DFT results

Zr₂TiAuN (zirconium titanium gold nitride) [P4/mmm] by AM05 => V/N 16.0 Å3/atom
TaNbVSi₆ (tantalum niobium vanadium silicide) [P2] by r2SCAN meta-GGA => V/N 13.9 Å3/atom
InAl₃P₃As [Pmm2], -0.75% isotropic strain within the (001) plane by DFT-LDA => V/N 21.5 Å3/atom
Zn2TiGeO6 [R3] by DFT (PBEsol) => V/N 9.8 Å3/atom
Ba₄CoCuO₆ (barium cobalt copper oxide) [C2/m] by r2SCAN meta-GGA => V/N 17.4 Å3/atom
AgIn2GaF6 [P-3m1] by PET-MAD-S 1.6 (machine-learned potential) => V/N 18.6 Å3/atom
delafossite CuAlO₂ [R-3m] by PET-OMat-S (machine-learned potential) => V/N 10.2 Å3/atom; vs observed: volume 10.04 Å³/atom (diffraction)
intermetallic Hf₂ScCu₃Al₆ [C2/m] by HSE06 hybrid DFT => V/N 16.2 Å3/atom